Calculations on Co substituting for Rh in BaRhZn₂ [R3m] (substituted fraction x = 1/8) with r2SCAN+rVV10 yield a density of states within about 0.4 eV of the Fermi energy of 0.517 states/eV per atom.
With vdW-DF-C09, we obtain for a neutral Cu-site vacancy (site 3 of 3) in Rh₃Cu₅ [R3̄m] (calculated in a cell of 32 atoms) a density of states within about 0.4 eV of the Fermi energy of 0.956 states/eV per atom.
With DFT-r2SCAN, we obtain for SnSb₁₁ [P3m1] a density of states within about 0.4 eV of the Fermi energy of 0.233 states/eV per atom.
With DFT-PBEsol, we obtain for Fe₃Co₃NiPt [C2/m] a density of states within about 0.4 eV of the Fermi energy of 1.064 states/eV per atom, a spin polarization near EF of -34.65 %, a modulus of rigidity (Hill average) of 105.5 GPa, a VRH Young's modulus of 272.7 GPa, a highest phonon frequency at q = 0 for the cell used in the calculation of 313.6 cm^-1 and a maximum local spin moment of 2.666 Bohr magnetons.
Calculations on dimolybdenum phosphide [I4/mcm] with r2SCAN+rVV10 yield a density of states within about 0.4 eV of the Fermi energy of 0.676 states/eV per atom.
With r2SCAN+D3(BJ), we obtain for a neutral Sc antisite on the Pd site in ScPdP [P31m] (calculated in a cell of 27 atoms) a density of states within about 0.4 eV of the Fermi energy of 0.372 states/eV per atom.
With DFT-r2SCAN, we obtain for CoNi [P-3m1] a density of states within about 0.4 eV of the Fermi energy of 0.854 states/eV per atom, a spin polarization near EF of -65.08 % and a maximum local spin moment of 1.882 Bohr magnetons. In the lab, CoNi (alloy, Fm-3m) shows an ordered moment of 1.8 μB (for Co, neutron diffuse scattering).
With r2SCAN+SOC, we obtain for In substituting for Au in Ba₂MgAu₆Si [R3̄m] (substituted fraction x = 1/18) a density of states within about 0.4 eV of the Fermi energy of 0.404 states/eV per atom.
Calculations on B substituting for C (site 1 of 2) in Ti₄C₃As [P6₃/mmc] (16.7% B doping) with WC yield a density of states within about 0.4 eV of the Fermi energy of 0.374 states/eV per atom.
Calculations on a neutral Zr interstitial in Zr5In3 [P63/mcm] (32-atom cell) with DFT-PBEsol yield a density of states within about 0.4 eV of the Fermi energy of 0.987 states/eV per atom.
With BEEF-vdW, we obtain for O substituting for B (9-fold site) in Ta3B4 [Immm] (1 in 20) a density of states within about 0.4 eV of the Fermi energy of 0.269 states/eV per atom.
With HSE03, we obtain for a neutral Ta-site vacancy in TaRh [P4/nmm] (calculated in a cell of 32 atoms) a density of states within about 0.4 eV of the Fermi energy of 0.681 states/eV per atom.
Calculations on Ni substituting for Cu (next to 8 Au and 4 Zn) in Au₄Cu₃Zn [C2/m] (substituted fraction x = 1/12) with DFT-PBEsol yield a density of states within about 0.4 eV of the Fermi energy of 0.346 states/eV per atom.
Calculations on a neutral Zn-on-Y antisite in YRhZn [P31m] (27-atom cell) with r2SCAN+SOC yield a density of states within about 0.4 eV of the Fermi energy of 0.465 states/eV per atom.
Calculations on a neutral In interstitial in BaPtIn3 [P4/nmm] (30-atom cell) with DFT-PBEsol yield a density of states within about 0.4 eV of the Fermi energy of 0.476 states/eV per atom.
With TM, we obtain for Ti₆Pb₂O [P3̄m1] a density of states within about 0.4 eV of the Fermi energy of 1.009 states/eV per atom.
Calculations on Zr substituting for Al (6-fold site) in Pt₂Al₃ [P3̄m1] (substituted fraction x = 1/18) with optB88-vdW yield a density of states within about 0.4 eV of the Fermi energy of 0.230 states/eV per atom.
With GFN1-xTB (tight binding), we obtain for WSi5C6 [P2] a density of states within about 0.4 eV of the Fermi energy of 0.438 states/eV per atom.
Calculations on D019 MoIr₃ with TASK yield a density of states within about 0.4 eV of the Fermi energy of 0.565 states/eV per atom.
With PBEsol+D3(BJ), we obtain for Ca3Cu2O4Br2 [I4/mmm] a density of states within about 0.4 eV of the Fermi energy of 0.148 states/eV per atom.
Calculations on SnZr₂MoS₈ [C2/m] with DFT (LDA) yield a density of states within about 0.4 eV of the Fermi energy of 0.395 states/eV per atom.
With DFT (LDA), we obtain for V₃Te₂ [I4/mmm] a density of states within about 0.4 eV of the Fermi energy of 0.725 states/eV per atom.
With DFT-HSE06, we obtain for Hf₅Si₃ [P6₃/mcm] a density of states within about 0.4 eV of the Fermi energy of 0.344 states/eV per atom.
With AM05, we obtain for Sn₃Te [P4/mmm] a density of states within about 0.4 eV of the Fermi energy of 0.455 states/eV per atom.
With DFT-r2SCAN, we obtain for ZnSc₂Ni [P4/mmm] a density of states within about 0.4 eV of the Fermi energy of 0.631 states/eV per atom.
Calculations on Bi substituting for Ge (site 2 of 3) in Nb₂W₂Ge₃Si₅ [Pmm2] (substituted fraction x = 1/6) with GAM yield a density of states within about 0.4 eV of the Fermi energy of 0.270 states/eV per atom.
With DFT-HSE06, we obtain for Te substituting for S (site 2 of 2) in La8As3PS4 [R-3m] (1 in 8) a density of states within about 0.4 eV of the Fermi energy of 0.319 states/eV per atom.
Calculations on In substituting for Sn (5-fold site) in CaRhIrSn₂ [P4/nmm] (12.5% In doping) with DFT-PBEsol yield a density of states within about 0.4 eV of the Fermi energy of 0.474 states/eV per atom.
With MS-PBEl, we obtain for La₂Pt₂Pd₄B [I4/mmm] a density of states within about 0.4 eV of the Fermi energy of 0.349 states/eV per atom.
Calculations on Sc₂VFeO₆ [P2₁/c] with DFT-r2SCAN yield a density of states within about 0.4 eV of the Fermi energy of 0.459 states/eV per atom, a spin polarization near EF of -8.64 %, a maximum local spin moment of 3.941 Bohr magnetons and an E_mix (ref. ScVO₃ and ScFeO₃, both Pnma) of 1.853 meV atom⁻¹.
Calculations on a neutral C interstitial in Sn5Ge6C [Cm] (36-atom cell) with r2SCAN+D3(BJ)-ATM yield a density of states within about 0.4 eV of the Fermi energy of 0.093 states/eV per atom.
With DFT-PBEsol, we obtain for AgZn2 [P63/mmc] (remark: doubtful) a density of states within about 0.4 eV of the Fermi energy of 0.194 states/eV per atom.